Pb2TiHfO6 in P4mm by TPSSh -> computed smallest direct gap 2.942 eV
B2S3 in Cmc21, +0.5% uniaxial strain along [100] by SevenNet-0 (machine-learned potential) -> volume 15 Å³ per atom [expt.: unstrained B2S3 (P21/c): volume 20.04 Å³/atom (diffraction)]
Ag2CuMg in #139, +2.4% biaxial strain in (110), no Poisson relaxation by HSE12s -> computed band gap 0.0 eV
GaMgNi2 in #123, keeping the MgPd2Ga lattice by DFT-PBEsol -> computed band gap 0.0 eV
Mg3O5Sr2 in #71 by DFT-r2SCAN -> shear modulus (Hill average) 68.69 GPa, Young's modulus (Hill average) 171.9 GPa, Poisson's ratio (Hill average) 0.251, longitudinal speed of sound in a polycrystal 6.996 km/s, transverse speed of sound in a polycrystal 4.033 km/s
SrHfV2O8 in C2/m, +0.75% uniaxial strain along [001] by r2SCAN0 -> computed band gap 5.6 eV
Al4Co3Rh in #123 by DFT-HSE06 -> elastic constant C33 382.7 GPa, elastic constant C44 148.2 GPa, Poisson's ratio (Hill average) 0.223, longitudinal speed of sound in a polycrystal 7.548 km/s, transverse speed of sound in a polycrystal 4.505 km/s, elastic Debye temperature 655.3 K
La3MoO6 in #148 by LAK (remark: not the ground state) -> computed band gap 1.6 eV
YRh2NiB in P4/mmm, +2% uniaxial strain along [100] by DFT-PBEsol (remark: without LO-TO splitting) -> highest zone-center phonon frequency 563 cm⁻¹
Si2Se3O in C2 by DFT-r2SCAN (remark: doubtful: the cell and its end members may not have kept one structure) -> energy of mixing from SiO2 and SiSe2 in the I-42d structure 110.8 meV/atom
MgSi in P21/m by r2SCAN+D3(BJ) -> density of states within about 0.2 eV of the Fermi level 0.195 states/eV per atom, mean Fermi velocity 7.038 10⁵ m/s
AuBr4Tl in #12 by r2SCAN+rVV10 -> lowest optical phonon at the zone centre (negative if imaginary) 37.59 cm⁻¹